Calculations on a 2D sheet of ZrTiSe₂Te₂ with HSE06 yield a computed band-gap energy of 0.00 eV. Calculations on rock-salt zinc(II) oxide with PBE+D3(BJ) yield a computed band-gap energy of 0.81 eV. When ZnO (hexagonal) is measured, the band gap is 3.2 eV (300 K, direct). With MACE-MPA-0 (machine-learned potential), we obtain for MoVP₂ (#187) a lowest zone-center optical phonon frequency (negative if imaginary) of 80.90 cm^-1. With PBE, we obtain for MoTaN₂ (#187) a mean density of states in a window of roughly ±0.2 eV centred on EF of 0.465 states/eV per atom and a mean Fermi speed of 4.679 10⁵ m/s. Calculations on platinum diphosphide (PtP₂) (#164) with r2SCAN+rVV10 yield a cell volume per atom of 14.8 Å³/atom. Experiment gives PtP2 (Pa-3) a volume of 15.40 Å³/atom (diffraction). Calculations on Sn₃PbS₄ (#166) with MACE-MPA-0 (machine-learned potential) yield a lowest zone-center optical phonon frequency (negative if imaginary) of -32.71 cm^-1. With PET-OMAD-S+D3(BJ) (machine-learned potential), we obtain for CdSe (P3221) (on the lattice of HgSe) a second-order elastic constant C44 of 16.45 GPa, a VRH Poisson's ratio of 0.287, a polycrystalline P-wave velocity of 2.921 km/s, a S-wave velocity of the polycrystalline material of 1.597 km/s and a Debye temperature from elastic constants of 184.6 K. As measured, unstrained CdSe (P63mc) has a Poisson's ratio of 0.38 (polycrystal, 295 K, from pulse-echo speeds of sound), a longitudinal speed of sound of 3.57 km/s (single crystal, low temperature, resonant Brillouin scattering) and a Debye temperature of 181 K. As measured, unstrained CdSe (hexagonal, class 6mm, P63mc) has a transverse speed of sound of 1540 m/s, or 1.54 km/s (piezoelectrically stiffened shear mode v4D). Calculations on NiO (P42/mmc) (-2% uniaxial strain along [100]) with PBEsol yield a lowest zone-center optical phonon frequency (negative if imaginary) of 215.9 cm^-1. Calculations on AgAu2Sn (F-43m) with MACE-MPA-0 (machine-learned potential) yield a ΔEf of -0.03 eV/atom. With PBE, we obtain for a sheet of GeSn3O4 (remark: doubtful: it includes the strain energy of another functional's geometry) a ΔEf of -1.17 eV/atom. With PET-OMat-S (machine-learned potential), we obtain for a 2D sheet of ScSbSeTe₂ an in-plane ⟨Y2D⟩ of 51.47 N/m. With optB86b-vdW, we obtain for a 2D sheet of SnTa₃S₈ (on the lattice of Ti3SnS8) a vacuum work function of 5.24 eV. Calculations on 6R-calcium disilicide (#166) with rVV10 yield a mean density of states in a window of roughly ±0.2 eV centred on EF of 0.159 states/eV per atom. Calculations on HfWSi2O8 (C2/m) with LDA yield a mean density of states in a window of roughly ±0.4 eV centred on EF of 0.234 states/eV per atom. With PBEsol, we obtain for Ga₂PSb (#115) (+1% biaxial strain in the (001) plane) a strain perpendicular to the (001) plane of -0.878 %. Calculations on cesium strontium bromide (CsSrBr₃) (#1) (at 4 GPa) with PBE yield a d_max from Sr to its first coordination shell of 2.854 angstrom and a relative change in volume ΔV/V0 of -15.02 %.